We ran GFN1-xTB (tight binding) on Y3Si6N11 (space group P4bm) (external pressure of 1.5 GPa) (remark: doubtful) and found that its hole conductivity effective mass (directional harmonic mean) is 3.584 m_e.

When Bi3TiAl2O9 (space group P4/mmm) is calculated with WC, the theoretical bandgap energy is 0.00 eV.

We ran MACE-MPA-0 (machine-learned potential) on IrSi (space group P213) and found that its formation enthalpy is -0.60 eV/atom. As measured, IrSi (Pnma) has a formation enthalpy of -134 kJ/mol (298 K).

We ran MACE-MPA-0 (machine-learned potential) on KTlCl2 (space group P-3m1) (at the lattice parameters of KTlBr2) and found that its VRH shear modulus G is 7.30 GPa, its aggregate Young's modulus Y (VRH) is 18.86 GPa, its C11 is 27.29 GPa, its C12 is 13.25 GPa, its C13 is 6.74 GPa and its C33 is 28.17 GPa.

We ran DFT (PBEsol) on Hf (space group Fm-3m) and found that its bulk modulus K is 110 GPa. Measurements on Hf (phase not stated) find a bulk modulus of 109 GPa (298 K, isothermal).

We ran DFT (PBEsol) on WSe3 (space group Pm-3m) and found that its formation enthalpy is 0.25 eV/atom.

When Ti8C5 (space group R-3m) (external pressure of 16 GPa) is calculated with DFT (PBEsol), the density of states within about 0.4 eV of the Fermi energy is 0.472 states/eV per atom.

We ran DFT (PBEsol) on willemite-II Si3N4 (space group I-43d) and found that its bulk modulus K is 261 GPa. Measurements on Si3N4 (P63/m) find a bulk modulus of 270 GPa (equation of state).

When FePtNi6 (space group Fm-3m) (-4.5% strain along the [111] axis, no transverse cell relaxation) is calculated with MACE-MPA-0 (machine-learned potential), the ΔE vs. the undeformed cell is 32.96 meV atom⁻¹ and the uniaxial stress σ (positive in tension) is -21.21 GPa.

When ZrMoN2 (space group P-3m1) is calculated with DFT (PBEsol), the lowest zone-center optical phonon frequency (negative if imaginary) is 178.6 cm-1.

We ran DFT (PBE) on Au2PbGeSe4 (space group I-4) and found that its formation enthalpy is -0.13 eV/atom.

When wilkmanite (Ni3Se4) (space group C2/m) (+4.5% biaxial strain in the (010) plane) is calculated with DFT (PBE), the longest Ni bond length in the first coordination shell is 2.778 Å and the (010) out-of-plane strain is -3.805 %.